We ran PBEsol on AuCuCd₂Si₂ in F222, #22 and found that its cell volume per atom is 17.1 Å^3/atom.

When AlGaHfMoO₈ in Cm, #8 (biaxial ε_∥ = -2.4%, (010) plane) is calculated with PBEsol, the calculated direct band gap is 1.961 eV.

We ran GW (G₀W₀@PBE) on ZrSiC2 in P63mc (-2% biaxial strain in the (0001) plane) and found that its calculated band gap is 1.02 eV.

We ran PBE on InGa₂AlO₆ in R3, #146 and found that its G_H is 82.85 GPa, its aggregate Young's modulus Y (VRH) is 216.6 GPa, its elastic stiffness constant C11 is 335.1 GPa, its elastic stiffness constant C12 is 152.7 GPa and its elastic stiffness constant C13 is 106.1 GPa.

When ZrTi7N4 in Amm2 (-3% uniaxial strain along [001], other dimensions held) is calculated with PBE, the lowest zone-center optical phonon frequency (negative if imaginary) is 68.60 cm^-1.

We ran PBEsol on SrGaGeH in P3m1, #156 (biaxial ε_∥ = +2%, (101̄0) plane) and found that its lowest zone-center optical phonon frequency (negative if imaginary) is 109.1 cm^-1.

We ran PBE on RuCoPtSi₆ in Imm2, #44 and found that its electronic DOS in a window of about ±0.2 eV centered on the Fermi energy is 0.234 states/eV per atom.

When MnIO4 in Pnma is calculated with r2SCAN, the magnetic moment is 0.67 μB per atom.

When niobium phosphide (NbP) in I4₁md, #109 (biaxial ε_∥ = +3%, (110) plane) is calculated with PBEsol, the calculated band gap is 0.00 eV. Measurements on unstrained NbP (non-centrosymmetric tetragonal, I41md) find a band gap of 0 eV (metallic, no gap).

When HfNiSi₂ in Pmn2₁, #31 ((001)-plane biaxial strain: +1.5%, cell clamped out of plane) is calculated with LDA (VWN), the calculated band gap is 0.00 eV.

We ran vdW-DF-cx on hexagonal boron nitride and found that its cell volume per atom is 8.6 Å^3/atom. Experiment gives it a volume of 9.04 Å³/atom (diffraction).

We ran PBEsol on TlGaPAs in P3m1, #156 (under uniaxial strain of +2% in the [0001] direction) (remark: doubtful) and found that its electronic DOS in a window of about ±0.2 eV centered on the Fermi energy is 0.057 states/eV per atom.

When CoAg2Cu in R3m (-3% uniaxial strain along [0001], other dimensions held) is calculated with PBE, the electronic DOS in a window of about ±0.2 eV centered on the Fermi energy is 0.715 states/eV per atom, the mean Fermi speed is 4.080 10⁵ m/s, the DOS spin polarization near E_F is -58.88 %, the maximum local spin moment is 1.718 Bohr magnetons, the energy relative to the unstrained structure is 8.454 meV atom⁻¹ and the σ (uniaxial, tension positive) is -6.229 GPa.

We ran r2SCAN on GaInSb₂ in P3m1, #156 and found that its incompressibility is 47 GPa.

When In6CS in P-6m2 is calculated with PBE, the unit cell dimension a is 4.727 angstrom, the c-axis length is 11.65 angstrom, the ρ_calc is 5.401 g/cm^3 and the average distance from each atom to its closest neighbor is 2.519 angstrom.

We ran PET-OMat-S (machine-learned potential) on NbCo₂ in Fd3̄m, #227 and found that its lowest zone-center optical phonon frequency (negative if imaginary) is 27.33 cm^-1.

When CuAu-ordered InGaP2 in P-4m2 (-0.75% uniaxial strain along [110]) is calculated with GFN1-xTB (tight binding), the cell volume per atom is 24.0 Å^3/atom.

We ran PBEsol on Al4SbP3 in P-43m (-1% uniaxial strain along [001]) (remark: without LO-TO splitting) and found that its highest Γ-point phonon frequency is 407 cm^-1.

When beta-digallium triselenide in Cc, #9 (biaxial ε_∥ = -0.75%, (001) plane) is calculated with PBEsol, the calculated band gap is 1.06 eV. Experiment gives unstrained Ga2Se3 (β, Cc) a band gap of 1.98 eV (300 K, electrical).

When ZrTiInN in P6̄m2, #187 (biaxial ε_∥ = -1.5%, (0001) plane) is calculated with PBE, the electronic DOS in a window of about ±0.2 eV centered on the Fermi energy is 0.468 states/eV per atom, the energy relative to the unstrained structure is 5.669 meV atom⁻¹ and the direction-averaged in-plane stress σ_ip (positive for tension) is -4.008 GPa.

We ran LDA on Zr₃NbC₄ in R3̄m, #166 and found that its calculated band gap is 0.00 eV.

We ran SCAN on barium aluminum tantalate (Ba₂AlTaO₆) in P4/mmm, #123 and found that its calculated direct band gap is 1.638 eV.

When Zn₃S₂Se in Imm2, #44 is calculated with PBEsol, the static relative permittivity is 9.5.

We ran r2SCAN on B2 ScAl in Pm3̄m, #221 and found that its cell volume per atom is 19.1 Å^3/atom.